* cubic Laves phase GdAl2: MS1 V/N 20.4 Å³ per atom
* Mg2Zn2S2SeTe (Pmm2, No. 25), 1/1 SL: DFT-PBEsol hole effective mass (harmonic mean over directions) 0.578 m_e
* CaLaSe2 (P4/mmm, No. 123): DFT-r2SCAN V/N 27.5 Å³ per atom
* BaCaMg4Sb4 (Cmme), 2 + 2 superlattice: DFT-PBEsol V/N 28.6 Å³ per atom
* Cs3RbSn4Sb4 (Cm, No. 8): DFT-r2SCAN theoretical density 4.848 g cm⁻³, mean nearest-neighbour distance 3.215 Å, a-axis length 29.37 Å, b 4.499 Å, length of lattice vector c 7.773 Å, conventional unit-cell parameter β 105.3 degrees
* ScNbCN (P-6m2, No. 187), 2/2 SL: DFT-PBEsol V/N 11.1 Å³ per atom
* LaCd3 (Fm-3m, No. 225): DFT-PBEsol theoretical density 8.220 g cm⁻³, mean nearest-neighbour distance 3.149 Å, a-axis length 7.273 Å, avg. distance from La to its 8 NNs 3.149 Å
* OsRuN4 (Pmn21, No. 31), 2/2 SL: DFT-PBEsol E_form 0.26 eV/atom
* HfInN2 (P4/nmm, No. 129), 4/4 SL: AM05 electronic DOS in a window of about ±0.4 eV centered on the Fermi energy 0.202 states/eV per atom
* NbN (niobium(III) nitride) (P-62m, No. 189): SevenNet-0 (machine-learned potential) V/N 11.8 Å³ per atom [measured: NbN (Fm-3m): volume = 10.50 Å³/atom (diffraction)]
* rock-salt stannous telluride (Fm-3m, No. 225): DFT-HSE06 theoretical density 6.359 g cm⁻³, mean nearest-neighbour distance 3.180 Å, a-axis length 6.360 Å, avg. distance from Sn to its 6 NNs 3.180 Å [measured: density = 6.445 g/cm³ (single crystal, 300 K), a = 6.321 Å (rock salt, powder X-ray diffraction)]
* ZrTiMn4 (F-43m, No. 216): LDA (VWN) total magnetic moment per atom 0.33 μ_B/atom